{"compound": "Hf-Ru-Zn compound Hf₈Ru₃Zn", "space_group": "P4/mmm, tetragonal", "method": "BEEF-vdW", "ΔE_f [eV atom⁻¹]": -0.41}
{"compound": "scandium carbide Sc₄C₃", "space_group": "I-43d, cubic", "system": "-1.6% biaxial strain in the (110) plane", "method": "r2SCAN-L", "strain energy per atom [meV per atom]": 5.675, "average in-plane stress (σ_xx + σ_yy)/2 (tensile > 0) [GPa]": -3.888}
{"compound": "copper tungsten sulfide CuWS₄", "space_group": "P2/c, monoclinic", "system": "at 2 GPa", "method": "DFT-HSE06", "mean density of states in a window of roughly ±0.4 eV centred on E_F [states/eV per atom]": 0.381}
{"compound": "Zr₅Se₆Te₄", "space_group": "P-3m1, trigonal", "method": "r2SCAN+rVV10", "compression modulus [GPa]": 31}
{"compound": "Y₈AsP₃Sb₄", "space_group": "I4/mmm, tetragonal", "method": "SCAN+rVV10", "mean density of states in a window of roughly ±0.4 eV centred on E_F [states/eV per atom]": 0.101}
{"compound": "Pt2Cu7", "space_group": "P-31m", "method": "DFT-HSE06", "computed energy band gap [eV]": 0.00}
{"compound": "tungsten carbide W₃C₂", "space_group": "Cmcm, orthorhombic", "method": "SevenNet-0 (machine-learned potential)", "average volume per atom [Å^3/atom]": 11.5}
{"compound": "titanium tungsten aluminum carbide TiW₂AlC₂", "space_group": "P6₃/mmc, hexagonal", "system": "-1.5% biaxial strain in the (0001) plane", "method": "DFT-PBEsol", "computed energy band gap [eV]": 0.00}
{"compound": "Sr₂Mg₂SiGe", "space_group": "Pmc2₁, orthorhombic", "method": "MACE-MPA-0 (machine-learned potential)", "ΔE_f [eV atom⁻¹]": -0.48}
{"compound": "Hf₁₀Si₆C", "space_group": "P-31m, trigonal", "method": "SG4", "remark": "doubtful: it includes the strain energy of another functional's geometry", "ΔE_f [eV atom⁻¹]": -0.93}
{"compound": "Eu-Mg-Zn-Al compound Eu₂MgZnAl₆", "space_group": "C222, orthorhombic", "system": "+3% biaxial strain in the (100) plane", "method": "HISS", "magnetic moment [μ_B/atom]": 1.42}
{"compound": "C16H24Cl4CuN2", "space_group": "C2", "method": "HSE06+D3", "magnetic moment [μ_B/atom]": 0.02}
{"compound": "sodium cadmium fluoride NaCdF₃", "space_group": "R3c, rhombohedral", "system": "+2% uniaxial strain along [11-20]", "method": "SevenNet-l3i5 (machine-learned potential)", "strain energy per atom [meV per atom]": 1.009, "stress along the uniaxial loading direction (positive for tension) [GPa]": 1.103}
{"compound": "manganese gallium germanide MnGaGe", "space_group": "P4/nmm, tetragonal", "system": "+3.6% biaxial strain in the (001) plane", "method": "CHGNet 0.3.0 (machine-learned potential)", "remark": "doubtful: it relaxed to a cell whose proportions differ from the given one's by over 8%", "strain energy per atom [meV per atom]": 12.38, "average in-plane stress (σ_xx + σ_yy)/2 (tensile > 0) [GPa]": 3.747}
{"compound": "orthorhombic barium titanium oxide", "lab value": "BaTiO3 (tetragonal, P4mm): smallest direct gap = 3.05 eV (single crystal, 298 K, from k^2 extrapolation, optical absorption edge)", "method": "WC", "computed E_g^dir [eV]": 2.839}
{"compound": "strontium yttrium chloride SrY₂Cl₈", "space_group": "P4/mmm, tetragonal", "method": "DFT-PBEsol", "Hill-averaged shear modulus G_H [GPa]": 17.42, "E_Hill [GPa]": 45.50, "stiffness matrix element C11 [GPa]": 104.2, "stiffness matrix element C12 [GPa]": 19.85, "stiffness matrix element C13 [GPa]": 14.77}
{"compound": "Mg-Ir-Al compound Mg₅Ir₆Al", "space_group": "Immm, orthorhombic", "method": "MACE-MPA-0 (machine-learned potential)", "Hill-averaged shear modulus G_H [GPa]": 78.93, "E_Hill [GPa]": 203.3, "Poisson's ratio (Hill)": 0.288, "longitudinal sound speed in the polycrystalline material [km/s]": 4.692, "v_t (polycrystal) [km/s]": 2.560, "Debye temperature from elastic wave velocities [K]": 345.0}
{"compound": "Sc₆As₃Sb₂Bi", "space_group": "C2/m, monoclinic", "method": "BEEF-vdW", "mean density of states in a window of roughly ±0.4 eV centred on E_F [states/eV per atom]": 0.224}
{"compound": "C₂H₆O₆", "space_group": "P2₁/c, monoclinic", "lab value": "volume = 8.73 Å³/atom (100 K, diffraction)", "method": "optPBE-vdW", "remark": "doubtful: it relaxed to a cell whose proportions differ from the given one's by over 8%", "average volume per atom [Å^3/atom]": 8.8}
{"compound": "sodium nickel aluminum selenide NaNi₂AlSe₄", "space_group": "I-42m, tetragonal", "method": "DFT-PBEsol", "ΔE_f [eV atom⁻¹]": -0.48}
{"compound": "HfS₂O₆", "space_group": "P-3m1, trigonal", "method": "SevenNet-l3i5+D3(BJ) (machine-learned potential)", "average volume per atom [Å^3/atom]": 15.4}
{"compound": "titanium platinum oxide TiPtO₄", "space_group": "Cmmm, orthorhombic", "method": "DFT (LDA)", "computed energy band gap [eV]": 0.00}
{"compound": "GeSi₇C₂", "space_group": "Imm2, orthorhombic", "system": "+0.75% shear strain between [010] and [001]", "method": "r2SCAN+SOC", "mean density of states in a window of roughly ±0.2 eV centred on E_F [states/eV per atom]": 0.051}
{"compound": "barium bismuth oxide Ba₃Bi₂O₇", "space_group": "I4/mmm, tetragonal", "method": "DFT-PBEsol", "mean density of states in a window of roughly ±0.4 eV centred on E_F [states/eV per atom]": 0.138}
{"compound": "zinc(II) sulfide", "space_group": "P6₃mc, hexagonal", "lab value": "ZnS (β, F-43m): band gap = 3.6 eV (0 K)", "method": "DFT-HSE06", "computed E_g^dir [eV]": 3.402}
{"compound": "cadmium mercury magnesium telluride CdHgMgTe₃", "space_group": "I4mm, tetragonal", "system": "at 1 GPa", "method": "DFT-r2SCAN", "mean density of states in a window of roughly ±0.2 eV centred on E_F [states/eV per atom]": 0.338}
{"compound": "MnNi4Au", "space_group": "P-1", "method": "DFT-PBEsol", "remark": "not the ground state", "average volume per atom [Å^3/atom]": 11.8}
{"compound": "copper(II) niobate", "space_group": "C2/m, monoclinic", "method": "DFT-PBEsol", "remark": "not the ground state", "ΔE_f [eV atom⁻¹]": -2.16}
{"compound": "In₅P₂Bi₂Sb", "space_group": "C2, monoclinic", "system": "-0.75% biaxial strain in the (001) plane", "method": "SG4", "strain energy per atom [meV per atom]": 0.834, "average in-plane stress (σ_xx + σ_yy)/2 (tensile > 0) [GPa]": -0.555}
{"compound": "yttrium scandium gallium nitride Y₃Sc₂GaN₆", "space_group": "Pmm2, orthorhombic", "method": "DFT-HSE06", "ΔE_f [eV atom⁻¹]": -1.57}
{"compound": "Ca-Ti-Rh compound Ca₂TiRh₃", "space_group": "R-3m, rhombohedral", "method": "DFT-PBEsol", "mass per unit volume [g cm⁻³]": 6.749, "mean NN distance [Å]": 2.677, "unit cell dimension a [Å]": 5.622, "lattice constant c [Å]": 11.78, "average nearest-neighbor distance at the 6-coordinate Ti site [Å]": 2.547}
{"compound": "niobium subcarbide", "space_group": "P-3m1, trigonal", "system": "+2.25% biaxial strain in the (10-10) plane", "method": "DFT-PBEsol", "mean density of states in a window of roughly ±0.2 eV centred on E_F [states/eV per atom]": 0.431, "average v_F [10⁵ m/s]": 4.749, "strain energy per atom [meV per atom]": 12.48, "average in-plane stress (σ_xx + σ_yy)/2 (tensile > 0) [GPa]": 6.556}